HSE06 run on LiCuNbBr7 (space group C2) finished: theoretical energy band gap = 1.00 eV
HSE06 run on alpha-WCl6 finished: theoretical energy band gap = 2.59 eV
HSE06 run on orthorhombic BaBiCuTe3 (space group Cmcm) finished: theoretical energy band gap = 1.36 eV
r2SCAN run on orthorhombic Eu2Pb (space group Pnma) finished: theoretical energy band gap = 0.00 eV
HSE06 run on TlLaZrS6 (space group Pmmm) finished: theoretical energy band gap = 1.21 eV
DD-r2SCANH with spin-orbit coupling run on orthorhombic RbKO (space group Pnma) finished: theoretical energy band gap = 5.14 eV
r2SCAN run on monoclinic KFe3SiO7 (space group Cm) finished: theoretical energy band gap = 1.73 eV
r2SCAN run on tetragonal Sr3FeAlO7 (space group I4mm) finished: theoretical energy band gap = 0.00 eV
HSE06 run on monoclinic GaAlTe3 (space group Cc) finished: theoretical energy band gap = 1.52 eV
HSE06 run on rhombohedral BaMgS2 (space group R-3m) finished: theoretical energy band gap = 2.89 eV
HSE06 run on monoclinic Sr2ZnTeO6 (space group C2/m) finished: theoretical energy band gap = 3.60 eV [observed: band gap 4.14 eV (powder, 298 K, diffuse reflectance)]
HSE06 run on tetragonal CsZn4SbP2 (space group P4/mmm) finished: theoretical energy band gap = 0.00 eV
r2SCAN+rVV10 run on trigonal Cr3TeIBr6 (space group P3m1) finished: theoretical energy band gap = 1.49 eV
DD-r2SCANH with spin-orbit coupling run on defect chalcopyrite CdIn2Te4 finished: theoretical energy band gap = 1.61 eV [observed: band gap 1.15 eV (293 K, indirect, unpolarized, optical absorption)]
HSE06 run on orthorhombic CaRhAs (space group Pnma) finished: theoretical energy band gap = 0.00 eV
r2SCAN0 run on tetragonal LiYF4 finished: theoretical energy band gap = 11.67 eV [observed: band gap 10.5 eV]